Simulation summary

Within HSE06, ordered Mg₀.₅Cd₀.₅Te in P4̄m2 is found to have a calculated direct band gap of 2.305 eV.
Within r2SCAN, zinc-blende CdSe in F-43m (-3% biaxial strain in the (111) plane) is found to have an E(ε) − E(0) of 14.93 meV/atom and a half-trace of the in-plane stress tensor (compression negative) of -2.652 GPa.
GaAl₂B₂As₅ in R3m was studied in mTASK, where its average electron effective mass equals 0.21 m_0.
Within r2SCAN, MoP2 in C2/m (-3% biaxial strain in the (001) plane) is found to have a length of lattice vector a of 8.224 Å, a b lattice parameter of 3.075 Å, a cell length c of 7.557 Å, a mass per unit volume of 6.228 g cm⁻³, a mean NN distance of 2.354 Å and a min. P–1NN distance of 2.161 Å. Experiment gives MoP2 (C2/m) c = 7.472 Å (X-ray diffraction, on the paper's own axes).
Within HSE06, Ba₂CN₂BrCl in Cm is found to have an aggregate shear-wave velocity VS of 1.734 km s⁻¹ and a Debye temperature ΘD from the average sound velocity of 195.7 K.
Within r2SCAN, LaAu in Cmcm (in the LaNi lattice) is found to have a DOS within ~0.2 eV of EF of 0.626 states/eV per atom, a mean Fermi speed of 5.012 10⁵ m/s, an isotropically averaged Drude plasma energy of 4.746 eV and a direction-averaged ρλ of 13.96 10⁻¹⁶ Ω m².
Within HSE06, D019 Ti₃In in P6₃/mmc is found to have a mean atomic volume of 17.8 Å3/atom.
CoNiB₂ in Amm2 was studied in HSE06, where its calculated Eg equals 0.00 eV.